Computed values

AuPtO₂ in #10, -2% strain applied along the [001] axis by DFT (PBEsol) → volume per atom 13.9 A^3/atom
ScAu2O4 in I41/a by SevenNet-l3i5 (machine-learned potential) → volume per atom 12.3 A^3/atom
Be₄CdS₃Te₂ in #44 by DFT (r2SCAN) → volume per atom 19.5 A^3/atom
Ga₄AlNP₄ in #160, under biaxial strain of -4.5% in the (0001) plane by hybrid DFT (HSE06) → volume per atom 17.1 A^3/atom
AlCoFe₂C in #123, external pressure of 1.5 GPa by DFT (PBEsol) → volume per atom 10.1 A^3/atom
europium hydride chloride in #129, -1% strain applied along the [110] axis by DFT (PBEsol) → volume per atom 17.3 A^3/atom
cubic cesium lead tribromide, -1.5% strain applied along the [001] axis by DFT (r2SCAN) → volume per atom 41.3 A^3/atom [expt.: unstrained CsPbBr3 (Pm-3m): volume = 40.45 Å³/atom (diffraction)]
ZnPb₅STe₅ in #156 by r2SCAN+rVV10 → volume per atom 39.4 A^3/atom
Sn2TiSe6 in P-31m by rev-vdW-DF2 → volume per atom 24.8 A^3/atom
C₇H₆N₄Se in #2 by r2SCAN+D4 → volume per atom 11.0 A^3/atom
ilmenite CdSnO3 in R-3 by SevenNet-0 (machine-learned potential) → volume per atom 13.6 A^3/atom
indium bismuthide in #187, -2% strain applied along the [0001] axis by r2SCAN+D3(BJ) → volume per atom 28.8 A^3/atom [expt.: unstrained InBi (P4/nmm): volume = 29.88 Å³/atom (diffraction)]
Bi2O2Se in I4/mmm, -1.5% uniaxial strain along [100] by LAK → volume per atom 19.4 A^3/atom [expt.: unstrained Bi2O2Se (I4/mmm): volume = 18.49 Å³/atom (diffraction)]
A15-type V₃Ge by PET-OMAD-S (machine-learned potential) → volume per atom 13.0 A^3/atom [expt.: volume = 13.65 Å³/atom (diffraction)]
TiZrSe₂Te₂ in #164 by rev-vdW-DF2 → volume per atom 26.0 A^3/atom
GeHfO3 in P4mm by PET-OMAD-S (machine-learned potential) → volume per atom 13.4 A^3/atom
Ni₃Ti in #11 by DFT (PBEsol) → volume per atom 11.3 A^3/atom [expt.: Ni3Ti (P63/mmc): volume = 11.67 Å³/atom (diffraction)]
CsScS2 in P63/mmc by hybrid DFT (HSE06) → volume per atom 25.8 A^3/atom
CdNa₂GeS₄ in #121 by PET-MAD-S 1.6 (machine-learned potential) → volume per atom 25.0 A^3/atom
In₂YKCl₆ in #146, R3 ordered phase, 40% dissimilar pairs by DFT (r2SCAN) → volume per atom 32.0 A^3/atom
Li₂ErLaSi₂ in #164 by DFT (r2SCAN) → volume per atom 21.2 A^3/atom
SbAs₃Te₆ in #11, under biaxial strain of +2.4% in the (001) plane by DFT (r2SCAN) → volume per atom 33.1 A^3/atom
AuAgPt₈ in #10 by SevenNet-0 (machine-learned potential) → volume per atom 16.1 A^3/atom
CaC2-type yttrium dicarbide, -2% strain applied along the [110] axis by PBEsol+SOC → volume per atom 13.3 A^3/atom [expt.: unstrained YC2 (I4/mmm): volume = 13.95 Å³/atom (diffraction)]